Simulation summary

r2SCAN+D4 predicts that the Cd1 S2 Sb2 Se2(001) surface [Pnma, No. 62] has an ionization potential of 5.9 eV.
Ziman's formula (on r2SCAN's electron-phonon coupling, with PBEsol's spin-orbit correction) predicts that Sc1 Te3 [Cmcm, No. 63] (spin-orbit: if heavy) has a rise of the phonon-limited resistivity with temperature at 300 K in r2SCAN, with any correction for spin-orbit coupling of 0.346 % per K.
r2SCAN+rVV10 gives Ba6PdPt2 [P-3m1] a bulk modulus of 15 GPa.
r2SCAN gives Ag1 As5 Ga2 Si2 [P2₁, No. 4] a density of 5.02 g/cm³, an energy above competing phases of 44 meV/atom and a cohesive energy of 3.42 eV/atom.
r2SCAN+rVV10 gives Cs2ZnSnS4 [C2/c] a density of 4.04 g/cm³, an energy above competing phases of -5 meV/atom and a cohesive energy of 3.50 eV/atom.
r2SCAN predicts that C2 Hf2 Sn1 Ti1 [P6₃/mmc, No. 194] has a net moment of 0.0 μB per atom.
HSE06 gives Ba2 O6 Pb1 Ti1 [Pmc2₁, No. 26] a theoretical band gap of 1.8 eV.
HSE06 predicts that Br2 O1 Sr2 [Ibam, No. 72] has a theoretical least direct gap of 4.78 eV.
r2SCAN+rVV10 gives C4 K3 S1 [P3m1, No. 156] an energy of formation of -0.5 eV per atom.
rev-vdW-DF2 predicts that Bi2 In1 Rh3 [P-6c2, No. 188] has a net moment of 0.0 μB per atom.
r2SCAN gives Zr2TaNb6Pb [P4/mmm] a volume of 19 Å³ per atom.
r2SCAN predicts that the Al2 Ca1 N4 Ti1(01-12) surface [R-3m, No. 166] has an ionization potential of 3.8 eV.
r2SCAN gives Y3InN [Pm-3m] a net moment of 0.0 μB per atom.
r2SCAN+rVV10 predicts that Bi3 S6 Sb1 [R3, No. 146] has an energy of formation of -0.3 eV per atom.
HSE06's gap, shifted by Allen-Heine-Cardona theory (r2SCAN) and a learned potential's expansion (of a structure that only it relaxed) predicts that HfSnO4 [Cmmm] has a band gap at 300 K, with r2SCAN's phonons of 3.63 eV.
HSE06, on the structure from r2SCAN+U gives triclinic CuWO₄ [P-1, No. 2] an electronic permittivity of 4.87. As measured, it has an electronic permittivity of 4.5 (along c, fit to index dispersion from interference fringes).
Boltzmann equation in r2SCAN+U predicts that Co1 Cs4 O6 Ti1 [C2/m, No. 12] (temperature: 300) has a mean width of the phonons, as a share of their frequency, at 300 K by the Boltzmann equation in r2SCAN+U of 4.44 % and a share of the lattice thermal conductivity that is tunnelling between modes at 300 K by the Boltzmann equation in r2SCAN+U of 21.06 %.
r2SCAN with independent particles and HSE06's gap gives Mg2Ti3O8 [Pmn21] (gap: HSE06, wavelength: 589, thickness: 500) a spread of the onset of absorption between polarisations of 0.18 eV, an absorption coefficient at 589 nm of 0.00 per μm, a limiting solar efficiency of a film 500 nm thick of 0.0 %, an electronic permittivity by independent particles of 4.33 and a Abbe number of 26.2.
r2SCAN, intrinsic part, bands filled at 300 K predicts that Hf2 Se1 [P6₃/mmc, No. 194] has a spin Hall conductivity in r2SCAN with the spin along its own flow of 49 ħ/e S/cm and a spin Hall conductivity in r2SCAN of -70 ħ/e S/cm.
r2SCAN predicts that O7 Si2 Zn3 [C222₁, No. 20] (temperature: 300) has a lattice thermal conductivity in its best direction at 300 K by the Boltzmann equation in r2SCAN of 11.74 W/(m K), a mean lattice thermal conductivity with one isotope of each element at 300 K by the Boltzmann equation in r2SCAN of 10.81 W/(m K), a share of the heat-carrying phonons' scattering that is by four-phonon collisions at 300 K by the Boltzmann equation in r2SCAN of 8.5 %, a free path beyond which half of the heat is carried at 300 K by the Boltzmann equation in r2SCAN of 100.4 nm, a lattice thermal conductivity along a at 300 K by the Boltzmann equation in r2SCAN of 11.15 W/(m K) and a lattice thermal conductivity along b at 300 K by the Boltzmann equation in r2SCAN of 8.74 W/(m K).
HSE06, on the structure from r2SCAN+rVV10, of the electrons alone, at long wavelengths gives Mn1 Nb1 Te1 [F-43m, No. 216] a birefringence in HSE06 of 0.000 and a refractive index in HSE06 of 4.828.
r2SCAN gives O6 Pt2 Ta1 [P4₂/mnm, No. 136] a largest atomic moment of 0.26 μB, a magnetisation of 0.11 T, a size of the spin polarisation at Fermi level of 41 % and a lead of parallel spins over the best other order of 26 meV per magnetic atom.
r2SCANh gives K1 Nb1 S2 [P6₃/mmc, No. 194] a net moment of 0.0 μB per atom.
r2SCAN+rVV10 predicts that Cd1 In1 P1 S1 [R3m, No. 160] (temperature: 300, grain: 20) has a lattice thermal conductivity along c at 300 K by the Boltzmann equation in r2SCAN of 16.32 W/(m K).
Meep, on r2SCAN gives LiLa3Se4 [I4/mmm] (gap: HSE06, wavelength: 248, period: 100, width: 30, height: 150) a wire-grid extinction ratio at 248 nm of 44.4 dB and a wire-grid transmittance at 248 nm of 42 %.
r2SCAN predicts that Mn₂GeTe₄ olivine has a net moment of 0.0 μB per atom.
Boltzmann equation in PET-MAD, on a structure that the potential relaxed and DFT didn't gives Cu2MoO4 [Pbcn] (temperature: 300) a share of the lattice thermal conductivity that is tunnelling between modes at 300 K by the Boltzmann equation in a learned potential of 13.34 %, a share of the heat-carrying phonons' scattering that is by four-phonon collisions at 300 K by the Boltzmann equation in a learned potential of 18.8 %, a free path beyond which half of the heat is carried at 300 K by the Boltzmann equation in a learned potential of 13.8 nm, a lattice thermal conductivity along a at 300 K by the Boltzmann equation in a learned potential of 4.11 W/(m K), a lattice thermal conductivity along b at 300 K by the Boltzmann equation in a learned potential of 1.41 W/(m K) and a lattice thermal conductivity along c at 300 K by the Boltzmann equation in a learned potential of 2.73 W/(m K).
r2SCAN gives Ag2 Al1 In1 Te4 [I-4, No. 82] a volume of 32 Å³ per atom.
vdW-DF-cx predicts that Ca2 La1 N2 Na5 [P-3m1, No. 164] has a density of 2.06 g/cm³, an energy above competing phases of 15 meV/atom and a states at Fermi level of 0.38 per eV per atom.
r2SCAN predicts that OsSn2 [Cmce] has an energy of formation of 0.2 eV per atom.
r2SCAN0 predicts that O5 Rb3 Ta1 [P2₁/c, No. 14] has a theoretical least direct gap of 6.13 eV, a density of 4.42 g/cm³ and an energy above competing phases of 74 meV/atom.
r2SCAN predicts that the (01-11) surface of La2Pd15Au2 [R-3m] has a surface energy of 1.4 J/m².